[r2SCAN] Y2Pt6Si (R-3m), (0001) surface, 11.5 Å film: mean nearest-neighbor separation = 2.508 angstrom, slab thickness between the outermost nuclei = 9.192 angstrom, separation of the closest pair of atoms = 2.377 angstrom
[LDA] neptunium diarsenide (P4/nmm), neutral Npᵢ, 24-atom host supercell, Np-rich regime (remark: doubtful: it includes the strain energy of another functional's geometry): E_f = 2.38 eV
[r2SCAN] PbSnSTe (Cm): volume per atom = 30.3 Å3/atom
[OFR2] WAl₅ (P6₃22), Sb_W, 1 out of 8: DOS near EF (about ±0.4 eV) = 0.319 states/eV per atom
[r2SCAN] scheelite-type strontium molybdate(VI), Rb_Sr, 1 out of 4: lattice parameter a = 5.496 angstrom, c-axis lattice parameter = 12.15 angstrom, mean dopant–neighbour distance over the 8 closest atoms = 2.775 angstrom, relative change in mean atomic volume = 4.236 %
[HISS] dibismuth tritelluride (R3m), two-dimensional crystal, 3L: calculated E_gap = 1.04 eV; vs measured: Bi2Te3 (rhombohedral tetradymite, R-3m): band gap 0.14 eV (film, 10 layers, 300 K, ARPES)
[HSE06] (100)-oriented ordered CdSe₀.₄Te₀.₆ surface (Imm2), t_film = 4.5 Å: calculated smallest valence-to-conduction band gap at the same k-point = 2.741 eV
[HSE06] (110)-oriented Hf₄PdCu surface (P4/mmm), t_film = 9.0 Å: DOS near EF (about ±0.2 eV) = 0.588 states/eV per atom